1. zinc-blende AlSb, +4.5% biaxial strain in the (111) plane: DFT (PBEsol) lowest optical phonon frequency at Γ (imaginary shown as negative) 281.1 cm⁻¹
2. MoWS3Se [No. 156], -0.8% biaxial strain in the (0001) plane: DFT-LDA strain-induced change in total energy 2.317 meV/atom, average in-plane normal stress (+ tensile, − compressive) -2.405 GPa
3. BiAgCl4, freestanding sheet, +4% uniaxial strain along a shortest lattice vector, other dimensions held: DFT-LDA (remark: doubtful) directionally averaged hole effective mass (harmonic mean) 1.297 m_e
4. CoPtFeMn [No. 47], +0.5% biaxial strain in the (100) plane: DFT (PBEsol) total magnetic moment per atom 0.00 Bohr magnetons per atom
5. RbH [No. 225], on the lattice of CsH: GW (G₀W₀@PBE) calculated band-gap energy 5.29 eV; vs experiment: unstrained RbH (Fm-3m): band gap = 4.91 eV (powder, optical transmission)
6. HfZrNO [R3m]: LAK mean density of states in a window of roughly ±0.2 eV centred on EF 0.349 states/eV per atom, ⟨vF⟩ 7.179 10⁵ m/s
7. TiSiO4 [No. 82]: MACE-MPA-0+D3(BJ) (machine-learned potential) mean atomic volume 17.8 Å^3/atom
8. Mg2STe [No. 156], +2.4% biaxial strain in the (11-20) plane: DFT (PBE) lowest optical phonon frequency at Γ (imaginary shown as negative) 63.72 cm⁻¹
9. InI [No. 63], +1.6% uniaxial strain along [010]: rev-vdW-DF2 electron effective mass 0.23 m_e
10. Al2PAs [No. 115], +1% uniaxial strain along [110]: GW (G₀W₀@PBEsol) calculated direct band gap 2.008 eV
11. AlIn2ScO6 [No. 146]: DFT (PBE) electron effective mass 0.32 m_e
12. NiTm2S4 [No. 227]: DFT (PBE) cell parameter a 10.75 Å
13. LiZnF3 [Cmcm]: GLLB-SC calculated band-gap energy 7.97 eV
14. Ge2VSbTe5 [No. 156], -0.8% biaxial strain in the (0001) plane: DFT-LDA mean density of states in a window of roughly ±0.2 eV centred on EF 0.457 states/eV per atom, spin polarization ratio near the Fermi energy 91.75 %, largest atomic spin magnetic moment 1.956 Bohr magnetons
15. SnO2 [No. 137]: DFT (PBEsol) (remark: doubtful: the cell is unstable against strain in DFT) C11 271.4 GPa, C12 251.1 GPa, C13 75.49 GPa, C33 206.5 GPa, C44 -19.12 GPa
16. PtWS4 [No. 187], at 1.5 GPa: rev-vdW-DF2 cell parameter a 3.244 Å, lattice parameter c 11.88 Å, theoretical density 7.777 g/cm^3, average nearest-neighbor distance 2.427 Å, average Pt-site bond length (6 nearest neighbors) 2.424 Å
17. Ga2Nb3Zr3 [No. 25]: DFT (PBE) (remark: doubtful: it includes the strain energy of another functional's geometry) E_f -0.18 eV per atom
18. HfN [Fm-3m], on the lattice of InN: DFT (PBE) (remark: without LO-TO splitting) ω_max(Γ) 387 cm⁻¹
19. L12 Rh3Ta: MACE-MPA-0 (machine-learned potential) polycrystalline longitudinal elastic wave velocity vl 5.951 km s⁻¹, polycrystalline shear wave velocity 3.323 km s⁻¹, θD^el 448.0 K
20. rock-salt CsI: r2SCAN meta-GGA bulk modulus K 10 GPa; vs experiment: CsI (B2 (CsCl-type), Pm-3m): bulk modulus = 11.9 GPa
21. Ge2N2O [No. 36]: DFT (PBE) calculated direct band gap 2.659 eV
22. BaGeF2I2 [R-3m], on the lattice of PbGeF2I2: rev-vdW-DF2 calculated band-gap energy 1.07 eV
23. Al3PAsSb [P3m1]: PET-MAD-S 1.6 (machine-learned potential) C44 32.96 GPa, Hill-averaged Poisson ratio 0.265, estimated Vickers hardness (empirical correlation) 5.415 GPa, polycrystalline longitudinal elastic wave velocity vl 5.629 km s⁻¹, polycrystalline shear wave velocity 3.185 km s⁻¹, θD^el 364.8 K
24. rock-salt LiBr [No. 225]: HSE03 calculated direct band gap 5.973 eV; vs experiment: band gap = 7.9 eV